{"formula": "Nb5N6", "sg": "P63/mcm", "measured": "a = 5.193, c = 10.38 Å (diffraction)", "xc": "GGA-PBE", "unit cell dimension a [Å]": 5.225, "cell parameter along the c axis [Å]": 10.40, "mass density [g/cc]": 7.408, "average nearest-neighbor distance ⟨dNN⟩ [Å]": 2.156}
{"formula": "TlNi2S2", "sg": "I4/mmm", "measured": "a = 3.792, c = 12.77 Å (diffraction)", "xc": "GGA-PBEsol", "unit cell dimension a [Å]": 3.716, "cell parameter along the c axis [Å]": 12.53, "mass density [g/cc]": 7.408, "average nearest-neighbor distance ⟨dNN⟩ [Å]": 2.425}
{"formula": "NbGaO4", "sg": "C2/m", "measured": "a = 12.66, b = 3.792, c = 6.615 Å (diffraction, on the paper's own axes)", "xc": "GGA-PBEsol", "unit cell dimension a [Å]": 12.54, "cell parameter along the b axis [Å]": 3.789, "cell parameter along the c axis [Å]": 6.613, "mass density [g/cc]": 5.038, "average nearest-neighbor distance ⟨dNN⟩ [Å]": 1.884, "lattice angle β of the conventional cell [degrees]": 108.0}
{"formula": "MgHgF4", "sg": "Cmmm", "case": "-0.8% biaxial strain in the (100) plane", "xc": "GGA-PBE", "unit cell dimension a [Å]": 7.229, "cell parameter along the b axis [Å]": 7.213, "cell parameter along the c axis [Å]": 3.274, "mass density [g/cc]": 5.854, "average nearest-neighbor distance ⟨dNN⟩ [Å]": 2.061, "minimum first-shell distance around Mg [Å]": 1.973}
{"formula": "Ti5HfCN5", "sg": "Cm", "case": "+0.5% uniaxial strain along [100]", "xc": "GGA-PBE", "unit cell dimension a [Å]": 13.44, "cell parameter along the b axis [Å]": 3.049, "cell parameter along the c axis [Å]": 6.098, "mass density [g/cc]": 6.829, "average nearest-neighbor distance ⟨dNN⟩ [Å]": 2.115, "minimum first-shell distance around Hf [Å]": 2.195}
{"formula": "PbGeO2", "sg": "Cm", "case": "under an applied pressure of 1 GPa", "xc": "rev-vdW-DF2", "unit cell dimension a [Å]": 4.938, "cell parameter along the b axis [Å]": 4.825, "cell parameter along the c axis [Å]": 11.37, "mass density [g/cc]": 7.652, "average nearest-neighbor distance ⟨dNN⟩ [Å]": 2.002, "minimum first-shell distance around Ge [Å]": 1.905}
{"formula": "VTaZrSi6", "sg": "P2", "case": "under uniaxial strain of -0.75% in the [010] direction", "xc": "r²SCAN", "unit cell dimension a [Å]": 4.753, "cell parameter along the b axis [Å]": 6.530, "cell parameter along the c axis [Å]": 4.804, "mass density [g/cc]": 6.278, "average nearest-neighbor distance ⟨dNN⟩ [Å]": 2.528, "minimum first-shell distance around V [Å]": 2.505}
{"formula": "La2FeAlO6", "sg": "P4/mmm", "case": "at 5 GPa", "xc": "GGA-PBE", "unit cell dimension a [Å]": 3.791, "cell parameter along the c axis [Å]": 7.644, "mass density [g/cc]": 6.903, "average nearest-neighbor distance ⟨dNN⟩ [Å]": 2.047}
{"formula": "MnAg3Li5O6", "sg": "Cc", "xc": "PBE+U", "unit cell dimension a [Å]": 9.652, "cell parameter along the b axis [Å]": 5.904, "cell parameter along the c axis [Å]": 13.31, "lattice angle β of the conventional cell [degrees]": 103.7}
{"formula": "Sc6InN7", "sg": "R-3m", "case": "+2% biaxial strain in the (0001) plane", "xc": "GGA-PBEsol", "unit cell dimension a [Å]": 3.252, "cell parameter along the c axis [Å]": 53.82, "mass density [g/cc]": 4.878, "average nearest-neighbor distance ⟨dNN⟩ [Å]": 2.265, "minimum first-shell distance around In [Å]": 2.320, "maximum distance from In to its first-shell neighbors [Å]": 2.320}
{"formula": "MoZrS5", "sg": "Pm", "xc": "GGA-PBE", "remark": "doubtful: the cell's symmetry or starting geometry may have kept it from a lower structure", "unit cell dimension a [Å]": 4.798, "cell parameter along the b axis [Å]": 4.557, "cell parameter along the c axis [Å]": 7.826, "mass density [g/cc]": 3.383, "average nearest-neighbor distance ⟨dNN⟩ [Å]": 2.376, "lattice angle β of the conventional cell [degrees]": 94.48}
{"formula": "Ge2Sb2Te5", "sg": "Cm", "measured": "Ge2Sb2Te5 (trigonal, P-3m1): density 6.35 g/cm³ (single crystal, X-ray density)", "xc": "r²SCAN", "unit cell dimension a [Å]": 13.60, "cell parameter along the b axis [Å]": 6.083, "cell parameter along the c axis [Å]": 9.590, "mass density [g/cc]": 5.954, "average nearest-neighbor distance ⟨dNN⟩ [Å]": 2.817, "lattice angle β of the conventional cell [degrees]": 133.8}
{"formula": "GaIn3Te2S2", "sg": "P3m1", "case": "(0001) plane strained biaxially by -0.75%", "xc": "r2SCAN+D3(BJ)", "unit cell dimension a [Å]": 4.004, "cell parameter along the c axis [Å]": 16.95, "mass density [g/cc]": 5.176, "average nearest-neighbor distance ⟨dNN⟩ [Å]": 2.631, "minimum first-shell distance around In [Å]": 2.558, "maximum distance from In to its first-shell neighbors [Å]": 2.778}
{"formula": "ordered CdS0.75Se0.25", "sg": "C2/m", "case": "(001) plane strained biaxially by -1.5%", "xc": "r²SCAN", "unit cell dimension a [Å]": 12.75, "cell parameter along the b axis [Å]": 3.844, "cell parameter along the c axis [Å]": 6.850, "mass density [g/cc]": 6.277, "average nearest-neighbor distance ⟨dNN⟩ [Å]": 2.705, "minimum first-shell distance around Se [Å]": 2.783}
{"formula": "MgZnGe2O6", "sg": "R3", "xc": "GGA-PBEsol", "unit cell dimension a [Å]": 4.969, "cell parameter along the c axis [Å]": 13.83, "mass density [g/cc]": 5.575, "average nearest-neighbor distance ⟨dNN⟩ [Å]": 1.903}
{"formula": "TiZrSn2O6", "sg": "Pmm2", "xc": "GGA-PBE", "unit cell dimension a [Å]": 3.955, "cell parameter along the b axis [Å]": 7.841, "cell parameter along the c axis [Å]": 4.661, "mass density [g/cc]": 5.428, "average nearest-neighbor distance ⟨dNN⟩ [Å]": 2.004, "minimum first-shell distance around Ti [Å]": 1.717}
{"formula": "ordered Ge0.5Si0.5O2", "sg": "P321", "xc": "r²SCAN", "unit cell dimension a [Å]": 5.104, "cell parameter along the c axis [Å]": 8.888, "mass density [g/cc]": 2.728, "average nearest-neighbor distance ⟨dNN⟩ [Å]": 1.659, "minimum first-shell distance around Ge [Å]": 1.717, "maximum distance from Ge to its first-shell neighbors [Å]": 1.743}
{"formula": "LiBiO3", "sg": "R3c", "xc": "GGA-PBEsol", "unit cell dimension a [Å]": 5.323, "cell parameter along the c axis [Å]": 14.22, "mass density [g/cc]": 7.532, "average nearest-neighbor distance ⟨dNN⟩ [Å]": 2.027}
{"formula": "Pb2HfSnO6", "sg": "I4/m", "xc": "GGA-PBEsol", "unit cell dimension a [Å]": 5.728, "cell parameter along the c axis [Å]": 8.255, "mass density [g/cc]": 9.902, "average nearest-neighbor distance ⟨dNN⟩ [Å]": 2.176}
{"formula": "AgPbOF", "sg": "P4/nmm", "xc": "GGA-PBE", "unit cell dimension a [Å]": 3.848, "cell parameter along the c axis [Å]": 8.660, "mass density [g/cc]": 9.066, "average nearest-neighbor distance ⟨dNN⟩ [Å]": 2.516}
{"formula": "ordered W0.5Mo0.5N", "sg": "P-3m1", "case": "(0001) plane strained biaxially by -1%", "xc": "GGA-PBE", "unit cell dimension a [Å]": 2.830, "cell parameter along the c axis [Å]": 5.782, "mass density [g/cc]": 12.74, "average nearest-neighbor distance ⟨dNN⟩ [Å]": 2.179, "minimum first-shell distance around N [Å]": 2.177, "maximum distance from N to its first-shell neighbors [Å]": 2.186}
{"formula": "Co13YEu2C2", "sg": "P6/mmm", "xc": "PBE+U", "unit cell dimension a [Å]": 5.059, "cell parameter along the c axis [Å]": 10.56}
{"formula": "TaCo3", "sg": "R-3m", "case": "+3% uniaxial strain along [0001]", "measured": "unstrained TaCo3 (α, Cu3Au type, Pm-3m): density 12.25 g/cm³ (X-ray density, metastable phase, X-ray diffraction); unstrained TaCo3 (R-3m): a = 5.186, c = 18.87 Å (diffraction)", "xc": "GGA-PBE", "unit cell dimension a [Å]": 5.121, "cell parameter along the c axis [Å]": 19.30, "mass density [g/cc]": 12.20, "average nearest-neighbor distance ⟨dNN⟩ [Å]": 2.496, "minimum first-shell distance around Co [Å]": 2.430, "maximum distance from Co to its first-shell neighbors [Å]": 2.691}
{"formula": "AgCo3Ti2", "sg": "R-3m", "xc": "GGA-PBE", "unit cell dimension a [Å]": 4.782, "cell parameter along the c axis [Å]": 12.69, "mass density [g/cc]": 7.543, "average nearest-neighbor distance ⟨dNN⟩ [Å]": 2.543}
{"formula": "Fe2MoB4", "sg": "Immm", "case": "under uniaxial strain of -1.5% in the [001] direction", "measured": "Fe2MoB4 (Immm): a = 2.987, b = 3.097, c = 12.75 Å (single crystal, 293 K, single-crystal X-ray diffraction, on the paper's own axes)", "xc": "GGA-PBEsol", "unit cell dimension a [Å]": 2.969, "cell parameter along the b axis [Å]": 3.081, "cell parameter along the c axis [Å]": 12.32, "mass density [g/cc]": 7.396, "average nearest-neighbor distance ⟨dNN⟩ [Å]": 1.918, "minimum first-shell distance around Mo [Å]": 2.327}
{"formula": "PdPtFe2", "sg": "P4/mmm", "case": "AFM, alternating (001) planes", "xc": "GGA-PBE", "unit cell dimension a [Å]": 2.752, "cell parameter along the c axis [Å]": 7.345, "mass density [g/cc]": 12.34, "average nearest-neighbor distance ⟨dNN⟩ [Å]": 2.674}
{"formula": "Ni6GeSi5", "sg": "Pmm2", "xc": "GGA-PBEsol", "unit cell dimension a [Å]": 3.022, "cell parameter along the b axis [Å]": 3.265, "cell parameter along the c axis [Å]": 14.08, "mass density [g/cc]": 6.753, "average nearest-neighbor distance ⟨dNN⟩ [Å]": 2.323, "minimum first-shell distance around Si [Å]": 2.310}
{"formula": "B27 TiSi", "measured": "a = 6.55, b = 3.64, c = 4.99 Å (published cell of synthetic TiSi, on the paper's own axes), density 4.21 g/cm³ (X-ray)", "xc": "DFT-LDA", "unit cell dimension a [Å]": 6.410, "cell parameter along the b axis [Å]": 3.596, "cell parameter along the c axis [Å]": 4.930, "mass density [g/cc]": 4.438, "average nearest-neighbor distance ⟨dNN⟩ [Å]": 2.452, "minimum first-shell distance around Ti [Å]": 2.525}
{"formula": "vacancy-ordered double perovskite PtK2Br6", "case": "under an applied pressure of 2 GPa", "measured": "PtK2Br6 (Fm-3m) at ambient pressure: a = 10.293 Å (experimental value quoted from Wruk et al.), density 4.66 g/cm³", "xc": "r²SCAN", "unit cell dimension a [Å]": 10.06, "mass density [g/cc]": 4.910, "average nearest-neighbor distance ⟨dNN⟩ [Å]": 2.710}
{"formula": "Y2In2AlN5", "sg": "R-3m", "case": "+3% biaxial strain in the (0001) plane", "xc": "GGA-PBEsol", "unit cell dimension a [Å]": 3.401, "cell parameter along the c axis [Å]": 38.73, "mass density [g/cc]": 6.477, "average nearest-neighbor distance ⟨dNN⟩ [Å]": 2.334, "minimum first-shell distance around N [Å]": 2.251, "maximum distance from N to its first-shell neighbors [Å]": 2.395}
{"formula": "RhNb3", "sg": "Pm-3n", "measured": "a = 5.132 Å", "xc": "GGA-PBE", "unit cell dimension a [Å]": 5.160, "mass density [g/cc]": 9.225, "average nearest-neighbor distance ⟨dNN⟩ [Å]": 2.656, "minimum first-shell distance around Nb [Å]": 2.580, "maximum distance from Nb to its first-shell neighbors [Å]": 3.160}
{"formula": "ordered WS1.5Se0.5", "case": "freestanding sheet, uniaxial strain of +2% parallel to the shortest primitive vector", "xc": "GGA-PBE", "unit cell dimension a [Å]": 3.282, "cell parameter along the b axis [Å]": 5.545, "average nearest-neighbor distance ⟨dNN⟩ [Å]": 2.434, "vertical distance between the top and bottom atoms [Å]": 3.285, "minimum first-shell distance around Se [Å]": 2.542, "maximum distance from Se to its first-shell neighbors [Å]": 2.554}